Compound & Space group & Case & Theory & Result & measured \\
\hline
ordered Cd$_{0.6}$Zn$_{0.4}$S$_{0.6}$Se$_{0.4}$ & #160 & -3% uniaxial strain parallel to [1$\bar{1}$00] & PBEsol & cell volume per atom 23.6 A^3/atom & - \\
Cd2Sc2InGaO8 & C2/m & -3% biaxial strain in the (010) plane, other dimensions held & PBE & avg. NN distance r$_{NN}$ 2.068 Å; minimum distance from O to its nearest neighbors 2.012 Å; longest O bond length in the first coordination shell 2.172 Å & - \\
C$_{2}$MnNa$_{2}$O$_{6}$ & #14 & - & r2SCAN & magnetic moment 0.00 μ_B/atom & - \\
CNb$_{2}$Ru & #194 & - & PBE & near-Fermi-level density of states (DOS, window half-width ≈ 0.2 eV) 0.649 states/eV per atom & - \\
ScInN2 & R-3m & - & PBEsol & lowest optical phonon frequency at Γ (imaginary shown as negative) 133.3 cm⁻¹; mean clamped-ion dielectric constant 9.109 & - \\
Sb2SeTe2 & - & sheet, -0.75% uniaxial strain along a shortest lattice vector & PBEsol & reciprocal of the direction-averaged inverse hole effective mass 0.271 m₀; energy relative to the unstrained structure 0.336 meV/atom; uniaxial stress as force per unit width (positive for tension) -0.452 N/m & - \\
ordered LiTa$_{0.5}$Nb$_{0.5}$O$_{3}$ & #38 & - & PBE & longest Li bond length in the first coordination shell 2.056 Å & - \\
ordered Hf$_{0.75}$Zr$_{0.25}$S$_{2}$ & #10 & - & PBE+D3(BJ) & cell volume per atom 21.6 A^3/atom & - \\
CaFe$_{2}$O$_{8}$Si$_{2}$ & #165 & - & r2SCAN & magnetic moment 0.00 μ_B/atom & - \\
rutile-type silica & - & at 8 GPa & PET-OMAD-S+D3(BJ) (machine-learned potential) & cell volume per atom 7.6 A^3/atom & SiO2 (P42/mnm) at ambient pressure: volume 7.75 Å³/atom (diffraction) \\
ordered Cd$_{0.25}$Mg$_{0.75}$S$_{0.75}$Te$_{0.25}$ & #156 & biaxially strained by +2% in the (0001) plane, cell otherwise fixed & LDA & reciprocal of the direction-averaged inverse hole effective mass 0.432 m₀ & - \\
CaHfO$_{6}$RuSr & #82 & - & PBE & near-Fermi-level density of states (DOS, window half-width ≈ 0.2 eV) 0.277 states/eV per atom; spin polarization near the Fermi level -98.65 %; maximum atom-resolved spin moment 1.328 Bohr magnetons & - \\